DFT results

DFT-r2SCAN predicts that a neutral V(Si) center (site 8 of 9) in Si₃C (space group #156) (36-atom cell) has a density of states within about 0.4 eV of the Fermi energy of 0.140 states/eV per atom. DFT-PBEsol predicts that a neutral Hᵢ center in TiH (space group #225) (54-atom cell, H-rich) has a ΔEf of -0.5 eV. PET-OMat-S (machine-learned potential) predicts that Ge7SnSi2 (space group Imm2) has an arithmetic mean of the Voigt and Reuss shear moduli of 41.31 GPa, a Young's modulus (Voigt–Reuss–Hill average) of 100.1 GPa, a max. Γ phonon freq. (computed cell) of 369.2 cm^-1, a mixing energy relative to Ge₇Si₃ and Ge₇Sn₃ in the Cm structure of 19.48 meV/atom, a Poisson's ratio (Voigt–Reuss–Hill average) of 0.211 and an empirical Vickers hardness estimate of 6.238 GPa. DFT-PBEsol gives zinc-blende AlAs (space group F-43m) an atomic volume of 23 Å³ per atom. As measured, it has a volume of 22.67 Å³/atom (diffraction). r2SCAN+rVV10 predicts that a sheet of ordered WS₁.₅Se₀.₅ (space group #8) (2 layers) (remark: doubtful: it includes the strain energy of another functional's geometry) has an energy of cleavage of 0.4 J/m². DFT-r2SCAN predicts that Al substituting for Si (site 4 of 4) in ZrTiSi4 (space group Amm2) (1 in 20) has an a of 3.620 Å, a b of 3.622 Å, a cell parameter along the c axis of 14.22 Å, an average nearest-neighbor distance at the 10-coordinate dopant site of 2.764 Å and a ΔV_atom/V_atom of 0.384 %. DFT-PBE gives a Li₄CdP₂(112̄0) slab (space group #166) (6.6 Å film) a calculated lowest direct bandgap of 1.047 eV. DFT-PBEsol gives Mn substituting for W in ThWB4 (space group Cmmm) (1 in 4) a substitution energy of 0.2 eV.